- TiS2O6 in P-3m1: rev-vdW-DF2 directional harmonic mean hole mass ⟨1/mh*⟩⁻¹ 1.391 m_0, median of the energy distribution of optical transitions 4.691 eV
- tetragonal Ag1 Mo1 Ni1 Rh1 in P4mm: RPA@r2SCAN (remark: doubtful: it includes the strain energy of another functional's geometry) E_f 0.24 eV per atom
- hexagonal Al5 Mo1 in P6322: PET-MAD-S 1.6 (machine-learned potential) volume 15.1 A^3/atom [lab value: volume = 15.43 Å³/atom (diffraction)]
- tetragonal Hf2 Ir1 Si2 in P4/mbm: PET-OMat-S (machine-learned potential) volume 16.4 A^3/atom